DFT results

Formula & Symmetry & Method & Mean atomic volume [Å³ per atom] & lab value \\
\hline
rhombohedral TiWC$_2$ & R$\bar{3}$m & PET-MAD-S 1.6 (machine-learned potential) & 10 & - \\
inverse perovskite Ca$_3$SnO & - & SevenNet-0+D3(BJ) (machine-learned potential) & 22 & volume = 22.59 Å³/atom (diffraction) \\